Calculated properties

Crystal	Symmetry	Case	measured	Functional	Remark	Result
V6GaAl5	#12	-	-	PET-OMAD-S (machine-learned potential)	doubtful: it relaxed to a cell whose proportions differ from the given one's by over 8%	Voigt–Reuss–Hill shear modulus 53.21 GPa; Young's modulus (Voigt–Reuss–Hill average) 142.7 GPa
SiGe	#194	+2.4% [11-20] uniaxial strain, lateral dimensions fixed	-	PBEsol	-	energy difference ΔE with respect to the unstrained lattice 5.932 meV per atom; σ_uniaxial (tensile > 0) 3.662 GPa
gallium monoselenide	-	2D sheet	-	r2SCAN	-	calculated minimum vertical band gap 2.584 eV
Sr2PbZrO6	#123	-	-	MACE-MPA-0 (machine-learned potential)	without LO-TO splitting	highest optical phonon frequency at Γ 701 1/cm
CuIn	#221	-	-	PBEsol	doubtful	mean magnitude of the group velocity on the Fermi surface 11.60 10⁵ m/s
Zr5Al2C3	#166	-1.6% biaxial strain parallel to (11-20)	-	r²SCAN+D3(BJ)	-	electronic density of states near the Fermi level (within about 0.2 eV) 0.264 states/eV per atom
ZrSiO4	P2	-	ZrSiO4 (zircon, I41/amd): formation enthalpy = -2034.2 kJ/mol (298.15 K)	BLYP	-	ΔE_f -3.08 eV per atom
tetragonal perovskite monostrontium ruthenate	#140	-	SrRuO3 (phase not stated): band gap = 0 eV (metallic, no gap)	revTPSS	-	calculated band-gap energy 0.00 eV
WC-type NbN	P-6m2	+1% biaxial strain in the (0001) plane, other dimensions held	-	LDA+SOC	-	electronic density of states near the Fermi level (within about 0.2 eV) 0.126 states/eV per atom
InAlSb2	R3m	-	-	PET-MAD-S 1.6 (machine-learned potential)	-	V/N 32.1 Å^3/atom
FeCo2Ni	#123	-	-	EAM (force field)	-	C44 104.9 GPa; polycrystalline Poisson's ratio ν (Hill average) 0.342; polycrystalline longitudinal elastic wave velocity v_l 5.251 km s⁻¹; speed of sound (shear waves, polycrystal) 2.576 km s⁻¹; elastic-constant Debye temperature T_D 384.9 K
Zn2HfSnO6	#146	ε_biax = +2% in the (0001) plane, all other strains zero	-	HSE06@PBE	doubtful: the cells may differ in a second way, such as a distortion that only some of them made, so their differences needn't come from the stated change	calculated band-gap energy 4.37 eV
Al3PAsSb	Imm2	-	-	PBE	doubtful: it includes the strain energy of another functional's geometry	ΔE_f -0.37 eV per atom
HfGeO4	I-4m2	at 6 GPa	-	SevenNet-0+D3(BJ) (machine-learned potential)	without LO-TO splitting	highest optical phonon frequency at Γ 750 1/cm
Ta3Al2C3Si2	#160	+1.5% biaxial strain parallel to (10-10)	-	LDA	-	electronic density of states near the Fermi level (within about 0.2 eV) 0.236 states/eV per atom
W3Nb3PtAg	#47	-	-	r²SCAN+SOC	-	ΔE_f 0.12 eV per atom
zirconium titanate	#115	-	-	rSCAN	doubtful	CBM effective mass 1.19 m_e
MgZnO2	Cm	-1% biaxial strain in the (010) plane	-	PBEsol	-	longest center-to-vertex distance in the O coordination polyhedron 1.987 Å; strain along the (010) plane normal 1.099 %
ReRhPdSn	F-43m	at 15 GPa	-	WC	-	electronic density of states near the Fermi level (within about 0.2 eV) 1.067 states/eV per atom; mean magnitude of the group velocity on the Fermi surface 2.597 10⁵ m/s
niobium monophosphide	#194	wurtzite starting geometry	NbP (tetragonal, I41md): density = 6.5 g/cm³ (298 K)	PBEsol	-	ρ 5.452 g/cm^3; mean nearest-neighbour distance 2.429 Å; unit-cell parameter a 4.207 Å; lattice parameter c 4.924 Å; minimum nearest-neighbour distance for Nb 2.429 Å
MnFeCoNi5	#25	-	-	WC	-	total magnetic moment per atom 1.31 Bohr magnetons per atom
Ca2V2O5	#55	-	-	PBE	not the ground state	unit-cell parameter a 5.297 Å; lattice constant b 10.44 Å; lattice parameter c 3.884 Å; ρ 4.050 g/cm^3; mean nearest-neighbour distance 2.029 Å; shortest center-to-vertex distance in the O coordination polyhedron 1.928 Å
cubic barium titanium oxide	#221	-	BaTiO3 (P4mm): highest zone-centre phonon = 515 cm⁻¹ (single crystal, Raman)	PBEsol	without LO-TO splitting	highest optical phonon frequency at Γ 466 1/cm
CsCl-type ErCd	-	-	-	r2SCAN	-	calculated band-gap energy 0.00 eV
CdNi2Zn7O10	#156	-	-	r2SCAN	-	total magnetic moment per atom 0.00 Bohr magnetons per atom
Sn2Si2SO7	#8	-	-	SevenNet-l3i5 (machine-learned potential)	-	Voigt–Reuss–Hill shear modulus 33.23 GPa; Young's modulus (Voigt–Reuss–Hill average) 83.20 GPa; polycrystalline Poisson's ratio ν (Hill average) 0.252; polycrystalline longitudinal elastic wave velocity v_l 4.752 km s⁻¹; speed of sound (shear waves, polycrystal) 2.736 km s⁻¹; elastic-constant Debye temperature T_D 378.5 K
WMoS4	#187	-	-	rVV10	-	C33 57.00 GPa; C44 14.05 GPa; polycrystalline Poisson's ratio ν (Hill average) 0.238
HfZr2TiO8	#82	under uniaxial strain of +2% in the [001] direction	-	PBEsol	-	calculated minimum vertical band gap 3.501 eV
In2SeS	#160	-	-	PET-OMat-S+D3(BJ) (machine-learned potential)	without LO-TO splitting	highest optical phonon frequency at Γ 264 1/cm
In2Al3N5	#160	+2% biaxial strain parallel to (0001)	-	PET-MAD-S 1.6+D3(BJ) (machine-learned potential)	-	energy difference ΔE with respect to the unstrained lattice 11.94 meV per atom; mean in-plane stress σ_∥ (positive = tensile) 7.408 GPa
In2AlAsSb2	#156	+2% biaxial strain parallel to (0001)	-	LDA	-	wavenumber of the lowest-lying optical phonon at the Brillouin zone centre (negative if imaginary) 36.37 1/cm
MgO	F-43m	-	MgO (Fm-3m): volume = 9.35 Å³/atom (300 K, diffraction)	rVV10	-	V/N 12.2 Å^3/atom